Calculated properties

1. V3Mn2Pd in P4/mmm: DFT (PBEsol) calculated band gap 0.00 eV
2. Ba2WO4 in I4/mmm: HSE06 hybrid DFT elastic constant C33 191.1 GPa, elastic constant C44 45.13 GPa, Poisson's ratio (Hill average) 0.295, longitudinal speed of sound in a polycrystal 5.298 km/s, transverse speed of sound in a polycrystal 2.858 km/s, elastic Debye temperature 382.1 K
3. Y4Fe4BC3 in I4mm: r²SCAN+rVV10 density of states within about 0.4 eV of the Fermi level 0.835 states/eV per atom, energy of mixing from YFeB and YFeC in the P4/nmm structure 16.08 meV/atom
4. cubic ZnTe: r²SCAN+D3(BJ) calculated smallest direct gap 1.959 eV [lab value: band gap 2.25 eV (sphalerite, at Γ)]
5. potassium scandium bismuth telluride (K2ScBiTe4) in P2/m: DFT-LDA volume 32.7 Å³ per atom
6. SrPt2ZnIn in I-4m2: PBEsol+SOC density of states within about 0.2 eV of the Fermi level 0.429 states/eV per atom
7. beryllium cadmium tin antimonide (BeCdSn2Sb4) in I-42m: DFT (PBEsol) shear modulus (Hill average) 23.56 GPa, Young's modulus (Hill average) 60.64 GPa, elastic constant C11 71.00 GPa, elastic constant C12 35.96 GPa, elastic constant C13 36.87 GPa, elastic constant C33 65.92 GPa
8. PtAuAl2 in Fm-3m: MS2 density of states within about 0.2 eV of the Fermi level 0.242 states/eV per atom, mean Fermi velocity 11.55 10⁵ m/s
9. yttrium chromium nitride (Y2CrN) in C2/m: HSE06 hybrid DFT volume 20.8 Å³ per atom
10. ScTiCu4In2 intermetallic in P4/mmm: OFR2 formation energy -0.26 eV per atom
11. hafnium niobium carbide (Hf2NbC3) in C2/m: DFT (PBEsol) volume 11.8 Å³ per atom
12. B2 CoTi in Pm-3m: PET-OMat-S (machine-learned potential) volume 13.3 Å³ per atom
13. ZrTa2Mo in P4/mmm: DFT (PBEsol) volume 18.0 Å³ per atom
14. AgBO2 in C2/c: r²SCANh calculated band gap 2.85 eV
15. Ti2Sn3S7Se3 in P3m1: r²SCAN+D3(BJ) mean electron effective mass 0.95 electron masses
16. Zn4STe3 in R3m: DFT-LDA (remark: doubtful: it includes the strain energy of another functional's geometry) formation energy -0.31 eV per atom
17. cubic AlP, [110] axis strained uniaxially by +2%: rSCAN volume 20.7 Å³ per atom
18. Sc2ZrN2 in R-3m: HSE06 hybrid DFT density of states within about 0.2 eV of the Fermi level 0.384 states/eV per atom
19. Mo3Rh2Ni intermetallic in P-6m2: HSE06 hybrid DFT volume 13.9 Å³ per atom
20. Ga7P5Sb2 in R3m: HSEsol calculated band gap 0.45 eV
21. Mg2NiCu intermetallic in Fm-3m: PET-OMat-S (machine-learned potential) bulk modulus 80 GPa
22. Rb3NaAuICl2 in Pm, +0.75% shear strain between [100] and [010]: HSE06 hybrid DFT (remark: without LO-TO splitting) highest zone-center phonon frequency 141 cm⁻¹
23. AlPS2TeSe in P1, (2,2) superlattice: r2SCAN meta-GGA calculated band gap 1.32 eV
24. IrCuAl4 in P4/mcc: OFR2 density of states within about 0.4 eV of the Fermi level 0.382 states/eV per atom
25. gallium aluminum arsenide (GaAlAs2) in P3m1, +1.5% equibiaxial strain in (0001): PET-MAD-S 1.6 (machine-learned potential) volume 23.4 Å³ per atom
26. Pb4GeSn3 in Cmm2, [001] axis strained uniaxially by +3.6%: HSE06 hybrid DFT volume 37.1 Å³ per atom
27. Cd3Mg2S4Te in R3m: r2SCAN meta-GGA lowest optical phonon at the zone centre (negative if imaginary) 28.13 cm⁻¹, mean lattice thermal conductivity at 300 K 7.035 W/(m K), lattice thermal conductivity across the c axis at 300 K 8.643 W/(m K), mean lattice thermal conductivity at 300 K with a single isotope of each element 7.263 W/(m K)
28. Li2HfI6 in R-3: DFT-LDA (remark: without LO-TO splitting) highest zone-center phonon frequency 281 cm⁻¹
29. CdMgSSe in Cm: DD-RSH-CAM calculated smallest direct gap 3.353 eV
30. ilmenite-type ZnSiO3, P = 2.5 GPa: r²SCAN+D3(BJ) volume 8.8 Å³ per atom [lab value: ZnSiO3 (C2/c) at ambient pressure: volume 11.05 Å³/atom (diffraction)]
31. titanium platinum silicide (TiPt6Si4) in P-6m2: optB88-vdW formation energy -0.61 eV per atom
32. Al4As2PSb in I-4: AM05 (remark: doubtful) mean electron effective mass 0.28 electron masses